Computed values

| formula | space group | system | method | volume [A^3/atom] | observed |
|---|---|---|---|---|---|
| CuAlO<sub>2</sub> | R-3m, rhombohedral | - | LAK | 9.5 | volume 10.04 Å³/atom (diffraction) |
| LaAu<sub>3</sub>B | Pm-3m, cubic | - | PBEsol | 18.6 | - |
| RbAlPH | P6<sub>3</sub>mc, hexagonal | under biaxial strain of -1.5% in the (0001) plane | HSE06 | 21.3 | - |
| In<sub>2</sub>GaP<sub>3</sub> | P3m1, trigonal | under biaxial strain of -2.25% in the (0001) plane | vdW-DF2 | 25.6 | - |
| Nb | Fddd, orthorhombic | under an applied pressure of 3 GPa | PET-MAD-S 1.6 (machine-learned potential) | 18.0 | Nb (Im-3m) at ambient pressure: volume 18.07 Å³/atom (diffraction) |
| Nb<sub>2</sub>CN | I4<sub>1</sub>/amd, tetragonal | - | HSE06 | 10.8 | - |
| Sn<sub>2</sub>SiC | P3m1, trigonal | under uniaxial strain of +2% in the [0001] direction | PET-OMat-S (machine-learned potential) | 22.2 | - |
| Lu<sub>4</sub>N<sub>3</sub> | I4/mmm, tetragonal | - | HSE06 | 15.5 | - |
| TaTi<sub>2</sub>InB | P4/mmm, tetragonal | - | HISS | 16.0 | - |
| Cu<sub>3</sub>Pt | Pm-3m, cubic | - | r2SCAN | 12.5 | - |
| 2H-AlP | - | under an applied pressure of 2 GPa | GFN1-xTB (tight binding) | 20.9 | - |
| CuInSn | R-3m, rhombohedral | - | HSE06 | 21.7 | - |
| Ti<sub>2</sub>TaN<sub>3</sub> | I4/mmm, tetragonal | - | PBEsol | 9.8 | - |
| BiGaO<sub>3</sub> | Cm, monoclinic | - | r2SCAN | 13.1 | - |
| B<sub>3</sub>GaP<sub>4</sub> | P3m1, trigonal | - | MACE-MPA-0 (machine-learned potential) | 13.4 | - |
| LaYGaGe | C2, monoclinic | - | HSEsol+SOC | 24.7 | - |
| Cd4SbAsI2 | I-4 | - | PET-MAD-S 1.6 (machine-learned potential) | 36.1 | - |
| Sc<sub>3</sub>GaSi<sub>2</sub> | Immm, orthorhombic | - | vdW-DF3-opt2 | 18.4 | - |
| ZrRu<sub>2</sub>Si | Fm-3m, cubic | - | r2SCAN | 14.8 | - |
| Zr<sub>3</sub>Mn<sub>2</sub>Pd | P4/mmm, tetragonal | - | BLYP | 17.7 | - |
| YTaO4 | I-4m2 | - | PBEsol | 14.6 | YTaO4 (P2/c): volume 12.22 Å³/atom (diffraction) |
| Sr<sub>2</sub>SnS<sub>3</sub> | C2/c, monoclinic | - | r2SCAN | 27.0 | - |
| AuAg<sub>2</sub>In | P4/mmm, tetragonal | - | LDA | 17.0 | - |
| Ta<sub>4</sub>WN<sub>5</sub> | P-6m2, hexagonal | - | OFR2 | 10.6 | - |